Computed values

DFT-PBEsol predicts that Sn2CGe (space group Pm) (at 6 GPa) has a unit-cell parameter a of 6.080 Å, a b of 2.759 Å, a c-axis lattice parameter of 8.603 Å, a theoretical density of 7.514 g/cm³, a mean distance to the closest neighbouring atom of 2.184 Å and a smallest first-neighbour distance of germanium of 2.056 Å.
DFT (r2SCAN) gives Hg₂CdMgTe₄ (space group Pmm2) (+1.5% strain applied along the [001] axis) a unit-cell parameter a of 4.614 Å, a b of 9.217 Å, a c-axis lattice parameter of 6.605 Å, a theoretical density of 6.197 g/cm³, a mean distance to the closest neighbouring atom of 2.822 Å and a smallest first-neighbour distance of mercury of 2.847 Å.
DFT-PBE predicts that Ru₃NbO₈ (space group R3̄) has a unit-cell parameter a of 6.986 Å, a c-axis lattice parameter of 8.525 Å, a theoretical density of 7.247 g/cm³, a mean distance to the closest neighbouring atom of 2.013 Å, a smallest first-neighbour distance of niobium of 2.033 Å and a maximum first-shell bond length around niobium of 2.033 Å.
DFT (r2SCAN) predicts that IrCaS₂O (space group Cmcm) (7.5 GPa) has a unit-cell parameter a of 3.564 Å, a b of 10.82 Å, a c-axis lattice parameter of 7.888 Å, a theoretical density of 6.823 g/cm³, a mean distance to the closest neighbouring atom of 2.239 Å and a smallest first-neighbour distance of iridium of 2.143 Å.
DFT-PBE predicts that Fe₂Li₂PAs (space group P4mm) (FM ordering) has a unit-cell parameter a of 3.738 Å, a c-axis lattice parameter of 5.992 Å, a theoretical density of 4.590 g/cm³ and a mean distance to the closest neighbouring atom of 2.382 Å.
DFT-PBE predicts that AlGaIn₂O₆ (space group P6̄m2) (under biaxial strain of +1% in the (0001) plane) has a unit-cell parameter a of 3.360 Å, a c-axis lattice parameter of 12.00 Å, a theoretical density of 5.976 g/cm³, a mean distance to the closest neighbouring atom of 1.986 Å, a smallest first-neighbour distance of gallium of 1.940 Å and a maximum first-shell bond length around gallium of 1.989 Å.
DFT-PBEsol gives B3 beryllium monosulfide a unit-cell parameter a of 4.841 Å, a theoretical density of 2.405 g/cm³ and a mean distance to the closest neighbouring atom of 2.096 Å. Experimentally, it has a = 4.862 Å (zinc blende) and a density of 2.36 g/cm³ (ZnS type).
PBE+D3(BJ) gives hafnium(IV) chloride (HfCl₄) (space group P2/c) a unit-cell parameter a of 6.289 Å, a b of 7.339 Å, a c-axis lattice parameter of 6.176 Å, a theoretical density of 3.942 g/cm³, a mean distance to the closest neighbouring atom of 2.384 Å and a β (conventional cell) of 108.8 °. When HfCl4 (P2/c) is measured, a = 6.327, b = 7.377, c = 6.2 Å (diffraction, on the paper's own axes) and the density is 3.9 g/cm³.
DFT-PBE gives Y11Co4In9 (space group Cmmm) a unit-cell parameter a of 14.46 Å, a b of 21.65 Å and a c-axis lattice parameter of 3.638 Å. In experiments on Y11Co4In9 (Cmmm), a = 14.386, b = 21.576, c = 3.628 Å (295 K, powder X-ray diffraction, on the paper's own axes).
DFT-PBEsol gives MgHfTi2 (space group Pmm2) (at 8 GPa) a unit-cell parameter a of 2.871 Å, a b of 4.715 Å, a c-axis lattice parameter of 5.157 Å, a theoretical density of 7.100 g/cm³, a mean distance to the closest neighbouring atom of 2.871 Å and a mean bond length between the Ti site and its 12 nearest neighbours of 2.912 Å.
DFT-PBE gives PdPtCo₂ (space group Cmmm) (spin-unpolarized) a unit-cell parameter a of 5.351 Å, a b of 7.236 Å, a c-axis lattice parameter of 2.678 Å, a theoretical density of 13.43 g/cm³ and a mean distance to the closest neighbouring atom of 2.618 Å.
DFT-PBE gives sodium monosulfide (Na₂S) (space group P6₃/mmc) (4 GPa) a unit-cell parameter a of 4.561 Å, a c-axis lattice parameter of 6.149 Å, a theoretical density of 2.340 g/cm³, a mean distance to the closest neighbouring atom of 2.772 Å, a smallest first-neighbour distance of sulfur of 2.633 Å and a maximum first-shell bond length around sulfur of 2.633 Å. In experiments on Na2S (cubic, Fm-3m) at ambient pressure, the density is 1.856 g/cm³ (287 K).
DFT-PBE gives Zn₅Ag₅Sr₂ (space group P6mm) a unit-cell parameter a of 5.738 Å, a c-axis lattice parameter of 8.729 Å, a theoretical density of 6.947 g/cm³, a mean distance to the closest neighbouring atom of 2.785 Å, a smallest first-neighbour distance of strontium of 3.314 Å and a maximum first-shell bond length around strontium of 3.665 Å.
DFT (r2SCAN) predicts that cubic potassium cadmium trifluoride has a unit-cell parameter a of 4.386 Å, a theoretical density of 4.104 g/cm³, a mean distance to the closest neighbouring atom of 2.374 Å, a smallest first-neighbour distance of potassium of 3.101 Å and a maximum first-shell bond length around potassium of 3.101 Å.
DFT-PBEsol gives YInGa2O6 (space group P-3m1) (-1.5% biaxial strain in the (0001) plane) a unit-cell parameter a of 3.364 Å, a c-axis lattice parameter of 12.01 Å, a theoretical density of 6.198 g/cm³, a mean distance to the closest neighbouring atom of 1.994 Å, a smallest first-neighbour distance of gallium of 1.933 Å and a maximum first-shell bond length around gallium of 1.951 Å.
DFT-PBEsol gives Ti3C2Si (space group P63/mmc) (+1.6% biaxial strain in the (0001) plane) a unit-cell parameter a of 3.092 Å, a c-axis lattice parameter of 17.43 Å, a theoretical density of 4.505 g/cm³, a mean distance to the closest neighbouring atom of 2.205 Å, a smallest first-neighbour distance of titanium of 2.089 Å and a maximum first-shell bond length around titanium of 2.186 Å. When unstrained Ti3C2Si (P63/mmc) is measured, a = 3.065, c = 17.635 Å (diffraction) and the density is 4.52 g/cm³ (theoretical (X-ray) density).
DFT-PBEsol gives Al₄Ni₃ (space group C2/m) (-2.4% strain applied along the [100] axis) a unit-cell parameter a of 10.97 Å, a b of 3.851 Å, a c-axis lattice parameter of 4.843 Å, a theoretical density of 4.843 g/cm³, a mean distance to the closest neighbouring atom of 2.385 Å and a smallest first-neighbour distance of nickel of 2.355 Å.
DFT-PBEsol predicts that BaCaNI (space group Pmm2) (at 1 GPa) has a unit-cell parameter a of 3.909 Å, a b of 4.140 Å, a c-axis lattice parameter of 7.778 Å, a theoretical density of 4.200 g/cm³, a mean distance to the closest neighbouring atom of 2.553 Å and a smallest first-neighbour distance of nitrogen of 2.291 Å.
DFT-PBE gives zinc metasilicate (ZnSiO₃) (space group R32) (+1.2% strain applied along the [0001] axis) a unit-cell parameter a of 4.959 Å, a c-axis lattice parameter of 13.05 Å, a theoretical density of 5.071 g/cm³, a mean distance to the closest neighbouring atom of 1.857 Å, a smallest first-neighbour distance of silicon of 1.806 Å and a maximum first-shell bond length around silicon of 1.868 Å. In the lab, unstrained ZnSiO3 (ilmenite, R-3) shows a density of 5.253 g/cm³ (X-ray density, powder X-ray diffraction).
DFT (r2SCAN) predicts that Nb₂CN (space group Pm) has a unit-cell parameter a of 6.293 Å, a b of 3.147 Å, a c-axis lattice parameter of 8.934 Å, a theoretical density of 7.953 g/cm³, a mean distance to the closest neighbouring atom of 2.186 Å and a β (conventional cell) of 90.22 °.
DFT-PBEsol predicts that TiZrMg₂O₆ (space group P4/mmm) has a unit-cell parameter a of 3.965 Å, a c-axis lattice parameter of 7.858 Å, a theoretical density of 3.813 g/cm³ and a mean distance to the closest neighbouring atom of 2.071 Å.
DFT-PBEsol gives CuAl2-type NiTa₂ a unit-cell parameter a of 6.162 Å, a c-axis lattice parameter of 4.806 Å, a theoretical density of 15.31 g/cm³ and a mean distance to the closest neighbouring atom of 2.542 Å. When it is measured, a = 6.197, c = 4.86 Å (diffraction).
DFT-PBEsol gives austenitic GaMnNi₂ (+0.75% strain applied along the [111] axis) a unit-cell parameter a of 5.722 Å, a theoretical density of 8.581 g/cm³, a mean distance to the closest neighbouring atom of 2.473 Å, a smallest first-neighbour distance of nickel of 2.472 Å, a maximum first-shell bond length around nickel of 2.494 Å and a mean strain normal to the load axis of -0.163 %. Experiment gives unstrained GaMnNi2 (L2_1 Heusler, Fm-3m) a = 5.83 Å. Experiment gives unstrained GaMnNi2 (cubic austenite, Fm-3m) a density of 8.1 g/cm³ (single crystal, composition close to stoichiometric).
DFT-PBEsol predicts that HfSr₂GeO₆ (space group Fm3̄m) (5 GPa) has a unit-cell parameter a of 7.811 Å, a theoretical density of 7.280 g/cm³ and a mean distance to the closest neighbouring atom of 2.070 Å.